{"compound": "YNi2Ge2 (yttrium nickel germanide)", "space_group": "I4/mmm", "system": "neutral interstitial H atom, 25-atom cell, from the pure elements", "method": "MACE-MPA-0 (machine-learned potential)", "defect formation enthalpy ΔHf [eV]": 0.17}
{"compound": "ScIn2AlO6 (scandium indium aluminum oxide)", "space_group": "R3", "system": "neutral Al on the Sc site, 40-atom cell, from the pure elements", "method": "PW91", "remark": "doubtful: it includes the strain energy of another functional's geometry", "defect formation enthalpy ΔHf [eV]": 1.26}
{"compound": "anti-rutile Ti2N", "method": "DFT (LDA)", "V/N [Å³ per atom]": 11.8, "experimental value": "volume 12.37 Å³/atom (diffraction)"}
{"compound": "CaHfIrZn intermetallic", "space_group": "F-43m", "system": "(110) face, 7.0 Å film", "method": "RPBE", "workfunction [eV]": 2.55}
{"compound": "Ti5Ga4 intermetallic", "space_group": "P63/mcm", "method": "DFT-PBE", "density of states N(E) averaged over approximately EF ± 0.4 eV [states/eV per atom]": 1.043}
{"compound": "NiCuAl2 intermetallic", "space_group": "P4/mmm", "system": "Pt-for-Cu substitution, 1 in 8", "method": "DFT-PBE", "density of states N(E) averaged over approximately EF ± 0.4 eV [states/eV per atom]": 0.263}
{"compound": "In2AlP2Sb", "space_group": "Imm2", "method": "CHGNet 0.3.0 (machine-learned potential)", "V/N [Å³ per atom]": 27.0}
{"compound": "Na6Mn2C2AsPO14", "space_group": "Pm", "method": "DFT-HSE06", "maximum site-projected spin moment [μ_B]": 4.596}
{"compound": "MoSiC2", "space_group": "R3m", "method": "DFT-PBE", "wavenumber of the lowest-lying optical phonon at the Brillouin zone centre (negative if imaginary) [cm⁻¹]": 139.0}
{"compound": "Ga5PAs2Sb2", "space_group": "Imm2", "system": "(100) face, 8.3 Å film", "method": "RPBE+D3", "calculated Eg^dir [eV]": 1.057}
{"compound": "WMo2S3Se3", "space_group": "Cm", "method": "optB88-vdW", "remark": "doubtful", "me* [m_e]": 0.60}
{"compound": "Na4Li2MnBrCl7", "space_group": "P42/mmc", "system": "middle pair", "method": "HSEsol", "calculated width of the largest electronic gap close to EF [eV]": 5.103, "calculated energy gap between occupied and unoccupied states [eV]": 5.103, "net μ_spin per cell [μ_B]": 10, "maximum site-projected spin moment [μ_B]": 4.502}
{"compound": "BiSbTe3", "space_group": "P21/m", "system": "ultrathin sheet, 2 layers", "method": "PBE+D3(BJ)", "IP [eV]": 4.81}
{"compound": "MgZnO2", "space_group": "P4/mmm", "method": "DFT-HSE06", "calculated E_gap [eV]": 3.22, "experimental value": "Mg0.5Zn0.5O (alloy): band gap 4.5 eV (film, metastable solid solution)"}
{"compound": "Sb2Se2Te", "space_group": "R3m", "system": "ultrathin sheet, 3 layers", "method": "PBE+D3", "remark": "doubtful", "IP [eV]": 4.31}
{"compound": "ScAlCO", "space_group": "R-3m", "system": "P-for-C substitution, 1 in 8", "method": "PET-OMAD-S (machine-learned potential)", "substitution energy E_sub [eV]": -0.08}
{"compound": "TiSn3S7Se", "space_group": "Cm", "system": "neutral Se on the Sn site (next to 6 S), 24-atom cell, from the pure elements", "method": "PET-OMAD-S+D3(BJ) (machine-learned potential)", "defect formation enthalpy ΔHf [eV]": 1.87}
{"compound": "InGaAl2O6", "space_group": "R3", "method": "DFT-PBEsol", "ΔHf [eV per atom]": -2.44}
{"compound": "1T-HfSe2", "space_group": "P-3m1", "system": "sheet, 4 layers", "method": "r2SCAN+D3(BJ)", "calculated Eg^dir [eV]": 1.768, "experimental value": "bulk HfSe2 (1T, P-3m1): smallest direct gap 2.02 eV (reflectivity)"}
{"compound": "CoB", "space_group": "Pnma", "system": "(001) surface, 7.8 Å film", "method": "DFT (LDA)", "remark": "doubtful: it includes the strain energy of another functional's geometry", "E_surf [J m-2]": 3.80}
{"compound": "GaAlSb2", "space_group": "R3m", "method": "revTPSS", "calculated E_gap [eV]": 0.45}
{"compound": "ordered PtGe0.375Si0.625", "space_group": "Cm", "method": "SCAN", "density of states N(E) averaged over approximately EF ± 0.4 eV [states/eV per atom]": 0.244}
{"compound": "In3GaSe3S", "space_group": "Pm", "system": "sheet, 1 layer", "method": "SevenNet-l3i5+D3(BJ) (machine-learned potential)", "ΔHf [eV per atom]": -0.46}
{"compound": "NiSi", "space_group": "Pmmn", "system": "(100) surface, 10.4 Å film", "method": "DFT-r2SCAN", "workfunction [eV]": 4.74, "experimental value": "NiSi (Pnma): work function 4.82 eV"}